Computed values

PBEsol predicts that NaLiNb2O6 [R3] (+2% uniaxial strain along [0001]) has a lattice constant a of 5.309 Å, a lattice constant c of 14.07 Å, a density of 4.520 g/cm³, a mean distance to the nearest neighbour of 1.954 Å, a shortest distance from O to its first shell of neighbours of 1.881 Å and a longest distance from O to its first shell of neighbours of 2.297 Å.
SCAN predicts that wurtzite BP (biaxial ε∥ = -1%, (0001) plane) (remark: without LO-TO splitting) has a top optical phonon of 846 cm⁻¹. When unstrained BP (zinc blende, F-43m) is measured, the highest zone-centre phonon is 794 cm⁻¹ (300 K, Raman scattering).
PBEsol predicts that Mn3FeNi4 [No. 123] (+2% biaxial strain parallel to (001), zero out-of-plane strain) (remark: doubtful) has a net moment of 2.06 μB per atom.
r²SCAN gives 1H-CaAlSi a lowest optical phonon at the zone centre (negative if imaginary) of 116.0 cm⁻¹.
MACE-MPA-0 (machine-learned potential) predicts that MnCo3 [No. 123] (biaxial ε∥ = -1%, (001) plane) has an energy relative to the unstrained cell of 0.853 meV/atom and a mean in-plane stress, positive in tension of -1.116 GPa.
PBE predicts that Ti2Fe4PbC [No. 166] has a net moment of 0.40 μB per atom.
Stillinger-Weber (force field) predicts that ordered CdS0.75Te0.25 [No. 156] (biaxial ε∥ = -3.6%, (0001) plane) (remark: without LO-TO splitting) has a top optical phonon of 385 cm⁻¹.
MACE-MPA-0 (machine-learned potential) predicts that SiGe [P-6m2] has a volume of 21.8 Å³ per atom.
LDA predicts that ordered Ge1.5Si1.5N4 [No. 6] has a volume of 11.3 Å³ per atom.
LDA predicts that ScHf2Nb [No. 25] (biaxial ε∥ = -1%, (001) plane) has a density of states within about 0.2 eV of the Fermi level of 1.009 states/eV per atom and a mean Fermi velocity of 2.808 10⁵ m/s.
PBE predicts that ordered ZnS0.5Se0.5 [No. 186] has a volume of 21.9 Å³ per atom.
PBEsol predicts that hcp Pd [No. 194] ([1-100]–[0001] shear strain: +6.75%) has a mean distance to the nearest neighbour of 2.702 Å, a shortest distance from Pd to its first shell of neighbours of 2.702 Å and a longest distance from Pd to its first shell of neighbours of 2.885 Å.
LDA predicts that ordered In0.5Ga0.5Se0.75Te0.25 [No. 156] has a volume of 27.2 Å³ per atom.
PBE predicts that In5NP3As [No. 9] (Cc-type order, 42% pairs of dissimilar atoms) has an energy of formation of -0.10 eV per atom.
PBE predicts that ordered Cd0.5Hg0.5S0.5Te0.5 [No. 25] has a lowest optical phonon at the zone centre (negative if imaginary) of 12.86 cm⁻¹.
PBE+U gives Mg2GeCrO5 [No. 129] a lattice constant a of 6.630 Å and a lattice constant c of 4.854 Å.
GFN1-xTB (tight binding) gives InGaN2 [P-4m2] a volume of 14.8 Å³ per atom.
PBEsol predicts that BeS2 [Cccm] (+1.5% biaxial strain in the (001) plane) has a mean electron mass of 0.29 electron masses.
PET-OMat-S (machine-learned potential) predicts that Co5Ag6Al [No. 156] has an energy of formation of 0.25 eV per atom.
PBEsol gives AgAlPt3O8 [No. 160] a volume of 11.7 Å³ per atom.
rSCAN predicts that B1 RbH has a computed smallest direct gap of 3.202 eV. When it is measured, the optical gap is 4.91 eV (at an unstated temperature, by optical transmission).
r²SCAN predicts that ordered Sn0.5Ge0.5 [No. 216] (remark: doubtful) has a density of states within about 0.2 eV of the Fermi level of 0.015 states/eV per atom.
r²SCAN predicts that VGe2Sb [No. 160] has a density of states within about 0.2 eV of the Fermi level of 0.704 states/eV per atom and a mean Fermi velocity of 2.552 10⁵ m/s.
r²SCAN gives alpha-Rh2O3 (under 1.5 GPa) a lattice constant a of 5.138 Å, a lattice constant c of 13.85 Å, a density of 7.986 g/cm³, a mean distance to the nearest neighbour of 2.032 Å and a mean distance from the O site to its 4 nearest neighbours of 2.049 Å. As measured, Rh2O3 (D5_1 type (corundum), R-3c) at ambient pressure has a = 5.11, c = 13.83 Å. As measured, Rh2O3 (hexagonal, R-3c) at ambient pressure has a density of 8.2 g/cm³ (298 K).
r²SCAN gives ordered Hf0.75Zr0.25O2 [No. 111] (remark: doubtful: two programs disagree under PBEsol) a hole mass (harmonic mean over directions) of 1.332 m_e.
optB88-vdW gives 2H-CuAlO2 [No. 194] (remark: without LO-TO splitting) a top optical phonon of 828 cm⁻¹. Experiment gives CuAlO2 (delafossite, R-3m) a highest zone-centre phonon of 767 cm⁻¹ (powder, Raman spectroscopy).
PBE predicts that Y2ScNbO7 [No. 8] (biaxial ε∥ = +1.2%, (010) plane) has a lattice constant a of 6.911 Å, a lattice constant b of 9.432 Å, a lattice constant c of 5.564 Å, a density of 3.984 g/cm³, a mean distance to the nearest neighbour of 1.981 Å and a shortest distance from O to its first shell of neighbours of 1.830 Å.
LDA predicts that VNb2TaO8 [Cmm2] (remark: doubtful: it includes the strain energy of another functional's geometry) has an energy of formation of -2.88 eV per atom.
WC gives AuZr2 [I4/mmm] a density of states within about 0.2 eV of the Fermi level of 0.527 states/eV per atom.
PET-OMat-S (machine-learned potential) gives In3GaN4 [P-43m] a volume of 14.9 Å³ per atom.
B3LYP gives ordered AuBr0.5I0.5 [No. 160] a computed band gap of 0.74 eV.
PBEsol gives MgFe2O4 [No. 227] (remark: not the ground state) a volume of 10.6 Å³ per atom. In the lab, it shows a volume of 10.43 Å³/atom (diffraction).